Calculated properties

Crystal, Space group, Case, observed, Theory, Remark, Result
ZrNbWC3, P3m1, -, -, MACE-MPA-0 (machine-learned potential), -, lowest ω_opt(Γ) (< 0 if imaginary) 62.28 1/cm
GeSi2, C2/m, +2.4% uniaxial strain along [100], -, Tersoff (force field), -, strain energy 5.882 meV atom⁻¹; uniaxial stress (tension positive) 3.772 GPa
Ge7Si5, P3m1, -1.5% biaxial strain in the (10-10) plane, -, PET-OMAD-S (machine-learned potential), -, average volume per atom 21.0 Å3/atom
Pt2Ni2GeSi3, Pm, +1.6% uniaxial strain along [010], -, DFT-r2SCAN, "doubtful: the k-mesh, or the interpolation on it, may be too coarse", DOS within ~0.2 eV of EF 0.271 states/eV per atom
Bi2Hg3, P-3m1, -, -, DFT-PBE, -, DOS within ~0.2 eV of EF 0.318 states/eV per atom
V3NbTa4C4, Pm, -, -, r²SCAN+rVV10, doubtful: it includes the strain energy of another functional's geometry, formation energy -0.63 eV per atom
BeO, P42/mnm, +1% biaxial strain in the (001) plane, unstrained BeO (P42/mnm): volume 6.97 Å³/atom (diffraction), PET-OMat-S (machine-learned potential), -, average volume per atom 7.4 Å3/atom
SnGaB2, R-3m, at 7.5 GPa, -, DFT-PBE, -, DOS within ~0.2 eV of EF 0.376 states/eV per atom; average Fermi velocity 11.76 10⁵ m/s
B1 silver chloride, -, -1% biaxial strain in the (111) plane, "unstrained AgCl (Fm-3m): highest zone-centre phonon 119 cm⁻¹ (25 K, far-infrared reflection)", DFT-PBE, without LO-TO splitting, maximum zone-center phonon frequency (no LO-TO splitting) 100 1/cm
PbSnCe2O6, R3, +2% biaxial strain in the (0001) plane, -, PET-OMat-S (machine-learned potential), doubtful, average volume per atom 18.4 Å3/atom
BaZnSe2, R-3m, at 6 GPa, -, MACE-MPA-0 (machine-learned potential), -, average volume per atom 24.7 Å3/atom
ordered InP0.5As0.5, Pmm2, "+4.5% biaxial strain in the (001) plane, other dimensions held", -, DFT-PBEsol, -, calculated VBM–CBM gap 0.00 eV
Zr2TiHfO8, P-42m, +3% uniaxial strain along [001], -, GW (G0W0@PBE), -, calculated VBM–CBM gap 4.92 eV
Cu2PI, R-3m, -, -, AM05, -, calculated VBM–CBM gap 0.00 eV
L12 Fe3Pt, Pm-3m, -1% biaxial strain in the (001) plane, -, DFT-PBEsol, -, calculated VBM–CBM gap 0.00 eV
SiGe3O8, Immm, -2% biaxial strain in the (001) plane, -, DFT (LDA), -, directionally averaged hole effective mass (harmonic mean) 1.235 mₑ; strain energy 19.57 meV atom⁻¹; ⟨σ∥⟩ (tension positive) -17.70 GPa
ordered Sn1.5Si1.5N4, P-6, -, -, GLLB-SC, doubtful, directionally averaged hole effective mass (harmonic mean) 1.626 mₑ
SiC7, P-43m, +1% biaxial strain in the (001) plane, -, non-SCC DFTB+LJ (tight binding), -, average volume per atom 7.4 Å3/atom
Ga3InAs2Sb2, Cmm2, +2% biaxial strain in the (001) plane, -, B3LYP, -, calculated Eg (direct) 0.707 eV
Cu2SrO3, Cmmm, -, -, PET-MAD-S 1.6 (machine-learned potential), -, average volume per atom 13.2 Å3/atom
CsCl-type HgMn, Pm-3m, -, "ordered moment 3.7 μB (powder, for Mn, neutron diffraction)", DFT-r2SCAN, -, DOS within ~0.4 eV of EF 0.462 states/eV per atom; maximum atom-resolved spin moment 4.176 μ_B
HgCd3S3Se, P3m1, -, -, DFT-r2SCAN, -, average volume per atom 26.4 Å3/atom
HgPbSe2, P3m1, -, -, PET-MAD-S 1.6+D3(BJ) (machine-learned potential), -, formation energy -0.32 eV per atom
HfMgN2, I-42d, -, -, DFT-PBE, -, static dielectric constant 10.0
HfGe4SiN8, R3m, -, -, SevenNet-0 (machine-learned potential), -, average volume per atom 10.6 Å3/atom
NiAs-type SnPt, P63/mmc, -2% uniaxial strain along [11-20], -, MACE-MPA-0 (machine-learned potential), without LO-TO splitting, maximum zone-center phonon frequency (no LO-TO splitting) 162 1/cm
NaLaO2 (sodium lanthanum oxide), R-3m, -, -, MS2, -, electron effective mass 1.27 mₑ
GeSb2Te4 (GST124), -, 2D sheet, -, DFT-r2SCAN, doubtful, CBM depth below vacuum 4.17 eV
AuInO2, P3m1, -, -, MACE-MPA-0 (machine-learned potential), -, lowest ω_opt(Γ) (< 0 if imaginary) 37.30 1/cm
ZnBe2H6, C222, -, -, DFT-PBEsol, -, lattice constant a 4.459 angstrom; b-axis lattice constant 7.972 angstrom; c-axis lattice parameter 4.897 angstrom; density 1.707 g/cm³; mean nearest-neighbor separation 1.447 angstrom
SOD-magnesium oxide, -, -3% biaxial strain in the (001) plane, "unstrained MgO (Fm-3m): volume 9.33 Å³/atom (298 K, diffraction)", rigid-ion Morse (force field), -, average volume per atom 14.4 Å3/atom
TiHfSr2O6, P4/m, "+1.5% biaxial strain in the (001) plane, other dimensions held", -, DFT-PBE, -, electron effective mass 0.73 mₑ